Cu3Sn (space group Pm-3m) by MS2 -> calculated Eg 0.00 eV; vs lab value: Cu3Sn (phase not stated): band gap 0 eV (a metal, no gap)
monoclinic barium carbonate, pressurized to 12 GPa by PBEsol+D3(BJ) -> calculated Eg 4.67 eV
Hf4GeC3 (space group Pm-3m) by r2SCAN meta-GGA -> calculated Eg 0.00 eV
H2InCl5 (space group P1), lattice fixed to that of H2GaCl5 by rVV10 -> calculated Eg 2.89 eV
ZnMgPtSb (space group F-43m), on the lattice of LiMgPtSb by HSE06 hybrid DFT -> calculated Eg 0.00 eV
L12 Pt3Ag, -1.6% uniaxial strain parallel to [001] by rVV10 -> calculated Eg 0.00 eV
half-Heusler ScPdSb, (001)-plane biaxial strain: +1.5%, cell clamped out of plane by HSE12 -> calculated Eg 0.50 eV; vs lab value: unstrained ScPdSb (F-43m): band gap 0.23 eV
AlIn2B2As5 (space group Cm) by HSE06 hybrid DFT -> calculated Eg 0.92 eV